Calculated properties

r2SCAN+rVV10 run on orthorhombic CdBrCl [Pnma] finished: volume = 26.4 Å³/atom
DFT-r2SCAN run on orthorhombic Li3SiBO5 [Pna21] finished: volume = 8.5 Å³/atom
DFT-r2SCAN run on orthorhombic BaRh2B2 [Fddd] finished: volume = 16.0 Å³/atom; vs expt.: BaRh2B2 (I4/mmm): volume = 17.24 Å³/atom (diffraction)
r2SCAN+rVV10 run on monoclinic HgCr2O7 [C2] finished: volume = 15.8 Å³/atom
r2SCAN+rVV10 run on monoclinic K2CoIrS4 [P2/m] finished: volume = 19.2 Å³/atom
vdW-DF3-opt2 run on trigonal Y2PBr2 [P-3m1] finished: volume = 26.7 Å³/atom
DFT-r2SCAN run on orthorhombic Zn2TiO4 (zinc orthotitanate) [Imma] finished: volume = 10.8 Å³/atom; vs expt.: Zn2TiO4 (P4322): volume = 10.81 Å³/atom (diffraction)
DFT-PBE run on hexagonal LiPd [P-6m2] finished: volume = 14.1 Å³/atom; vs expt.: volume = 13.70 Å³/atom (diffraction)
r2SCAN+rVV10 run on tetragonal ThCl4 (thorium(IV) chloride) [I41/amd] finished: volume = 27.0 Å³/atom; vs expt.: volume = 26.98 Å³/atom (diffraction)
DFT-r2SCAN run on Sr2ZnF6 [Ccce] finished: volume = 14.9 Å³/atom
DFT-r2SCAN run on monoclinic Rb2KLaF6 [P21/c] finished: volume = 21.2 Å³/atom
DFT-r2SCAN run on tetragonal CaMgF4 [I41/a] finished: volume = 12.4 Å³/atom
rev-vdW-DF2 run on trigonal Tl2SrXeS2 [P-3m1] finished: volume = 34.9 Å³/atom
DFT-PBE run on cubic ScMg3 [I-43m] finished: volume = 23.4 Å³/atom
r2SCAN+rVV10 run on orthorhombic TlZnBr3 [P212121] finished: volume = 31.4 Å³/atom
DFT-r2SCAN run on trigonal Sr2IrB [P-3m1] finished: volume = 23.4 Å³/atom
DFT-r2SCAN run on alpha-tantalum hemicarbide finished: volume = 13.8 Å³/atom; vs expt.: volume = 13.77 Å³/atom (293 K, diffraction)
DFT-r2SCAN run on rhombohedral NaBH3 [R-3m] finished: volume = 9.4 Å³/atom
DFT-r2SCAN run on tetragonal ZrPt5GaAl [I4mm] finished: volume = 15.3 Å³/atom
DFT-r2SCAN run on triclinic Pb2GaF7 [P-1] finished: volume = 14.8 Å³/atom
DFT-r2SCAN run on cubic NaBa4B3N6 [Im-3m] finished: volume = 17.7 Å³/atom; vs expt.: volume = 17.72 Å³/atom (diffraction)
DFT-r2SCAN run on tetragonal TbSc2Ni3Sb3 [I-4m2] finished: volume = 19.5 Å³/atom
DFT-r2SCAN run on monoclinic LiRhF4 [P21/c] finished: volume = 10.9 Å³/atom
DFT-PBE run on orthorhombic SrPtCd [Pnma] finished: volume = 24.9 Å³/atom; vs expt.: volume = 24.41 Å³/atom (298 K, diffraction)
r2SCAN+rVV10 run on trigonal KLi3O2 [P-3m1] finished: volume = 10.3 Å³/atom
DFT-r2SCAN run on Rb3K5Nb8N16 [Pc] finished: volume = 18.5 Å³/atom
DFT-r2SCAN run on antiperovskite Ca3PbO [Pm-3m] finished: volume = 22.6 Å³/atom; vs expt.: volume = 22.77 Å³/atom (diffraction)
DFT-r2SCAN run on trigonal K4Na5Lu9O18 [P31m] finished: volume = 14.1 Å³/atom
DFT-PBE run on orthorhombic Ba2NiSn3 [Pmmn] finished: volume = 31.1 Å³/atom
r2SCAN+rVV10 run on monoclinic WS3 (tungsten trisulphide) [P21/m] finished: volume = 19.7 Å³/atom
r2SCAN+rVV10 run on orthorhombic Cs2Zn3S4 [C222] finished: volume = 24.9 Å³/atom
DFT-r2SCAN run on monoclinic LaCuS2 [P21/c] finished: volume = 20.7 Å³/atom; vs expt.: volume = 20.86 Å³/atom (diffraction)